Simulation summary

TiRu4Si5 (P4/mmm), (001) surface
functional: r2SCAN
electron work function: 5.31 eV

Ra3Sn2Te6 (R-3c)
functional: HSE06
heat of formation: -1.13 eV/atom

SnNiGe2As4(111) (I-42m), treated as non-magnetic
functional: r2SCAN+rVV10
E_surf: 0.76 J/m2

Bi3PbIn4(103) (I4/mcm)
functional: r2SCAN+rVV10
E_surf: 0.50 J/m2

Zr5InB8Bi (P3m1)
functional: r2SCAN+rVV10
K0: 130 GPa

CuPt-ordered Ga0.5Al0.5As, Ge_Al
functional: a hydrogen-like model (on r2SCAN's band mass)
remark: a hydrogen-like estimate
HSE06 ionization energy of the deepest defect level, measured from the nearer band edge: 0.01 eV
germanium donor binding energy below the conduction band edge with the HSE06 hybrid functional: 0.01 eV

PdLaSbO (P4/nmm)
functional: r2SCAN
density: 7.71 g/cm³
formation energy with respect to competing phases: 22 meV per atom
energy of cohesion: 5.35 eV/atom
D(EF): 0.43 per eV per atom

CaNbBO (Cmcm)
functional: r2SCAN
volume: 12.8 Å³/atom

Ca3Al2Si3O12 (Ia-3d)
functional: an estimate of Ce³⁺'s light (r2SCAN+U ΔSCF and a learned potential's force constants, scaled to measurement)
estimated Ce³⁺ 5d–4f photoluminescence (PL) energy: 2.47 eV

SnRhSb(111) (F-43m)
functional: r2SCAN
E_surf: 0.56 J/m2

Ti2HfC2 (R-3m)
functional: r2SCAN
shear modulus G: 50 GPa
elastic modulus (E): 136 GPa

W3SeS5 (Cmc21)
functional: HSE06
computed electronic band gap: 1.50 eV

C38-type manganese aluminum germanide
functional: r2SCAN
volume: 14.8 Å³/atom
expt.: volume 15.15 Å³/atom (diffraction)

AlThLa5Ge5 (P2_1/m)
functional: PBEsol
K0: 68 GPa

InBiTe2 (R-3m)
functional: r2SCAN+rVV10
volume: 32.8 Å³/atom

Ca5Pt3 (I4/mcm), (112) surface
functional: r2SCAN
electron work function: 2.73 eV

CuY2NaO4 (P-3m1), Ca_Y
functional: r2SCAN, against HSE06's band edges
dopant acceptor level above the VBM: 0.56 eV
energy separation between the deepest defect level and the nearest band edge: 0.56 eV

Sc2Hf7N10 (C2/m)
functional: r2SCAN
computed electronic band gap: 0.00 eV

β′-As2Te3 (P21/m)
functional: the study of doping limits (r2SCAN+rVV10, against HSE06's band edges)
n-type Fermi-level pinning position below the conduction band edge: 0.28 eV
lowest Fermi level attainable by p-type doping, referenced to the VBM: -0.08 eV
doping limit (lesser of n-type and p-type): -0.08 eV

MgBaO2 (R-3m)
functional: r2SCAN
volume: 14.7 Å³/atom

SmScO3 (Pnma), (010) surface
functional: r2SCAN
E_surf: 1.39 J/m2

Hf3CeO8(11-2) (P-1)
functional: r2SCAN
IP: 6.88 eV

LaGd3 (P63/mmc)
functional: r2SCAN+rVV10
volume: 34.6 Å³/atom

BeV2Ta3Si3 (P6_3/mcm)
functional: r2SCAN
density: 9.95 g/cm³
formation energy with respect to competing phases: 29 meV per atom
energy of cohesion: 6.27 eV/atom
D(EF): 0.42 per eV per atom